First-principles data

We ran WC on O3-NaCoO2 (space group R-3m) and found that its calculated smallest direct gap is 0.958 eV.
When tetragonal ZnIn$_{8}$ (space group I4/mmm) is calculated with r2SCAN meta-GGA, the energy of formation is 0.05 eV per atom.
When tetragonal Ti$_{5}$Ta$_{4}$Pt (space group P4/mmm) is calculated with EAM (force field), the volume is 17.6 Å³ per atom.
When tetragonal Sr$_{3}$Sc$_{2}$O$_{5}$Te (space group P4/mmm) is calculated with GGA-PBEsol, the hole mass (harmonic mean over directions) is 0.632 m_e.
When hexagonal Hf$_{2}$FeN (space group P6$_{3}$/mmc) is calculated with r2SCAN meta-GGA, the net moment is 0.29 μB per atom.
We ran TM on hexagonal FePb (space group P6/mmm) (remark: doubtful: it includes the strain energy of another functional's geometry) and found that its energy of formation is 0.33 eV per atom.
We ran AM05 on trigonal Pb$_{3}$SnHg$_{2}$Te$_{6}$ (space group P3m1) and found that its energy of formation is -0.28 eV per atom.
When monoclinic Bi$_{2}$WO$_{6}$ (space group C2/m) is calculated with GGA-PBEsol, the volume is 13.8 Å³ per atom. Experimentally, it has a volume of 14.40 Å³/atom (diffraction).
When rhombohedral ordered Mg$_{0.5}$Zn$_{0.5}$HfPt$_{2}$ (space group R-3m) is calculated with PET-OMat-S (machine-learned potential), the volume is 16.9 Å³ per atom.
We ran rev-vdW-DF2 on monoclinic Mg$_{3}$Bi$_{2}$S$_{2}$Cl$_{8}$ (space group C2/m) and found that its mean electron mass is 0.93 electron masses.
When tetragonal ordered In$_{0.2}$Ga$_{0.8}$P$_{0.2}$Sb$_{0.8}$ (space group I-4) is calculated with MACE-MPA-0 (machine-learned potential), the shear modulus (Hill average) is 25.63 GPa, the Young's modulus (Hill average) is 65.53 GPa, the elastic constant C11 is 77.63 GPa, the elastic constant C12 is 31.89 GPa, the elastic constant C13 is 39.04 GPa and the elastic constant C33 is 68.89 GPa.
When tetragonal Sc$_{4}$LiAg$_{3}$ (space group P4/mmm) is calculated with GGA-PBEsol, the lowest optical phonon at the zone centre (negative if imaginary) is 60.80 cm⁻¹.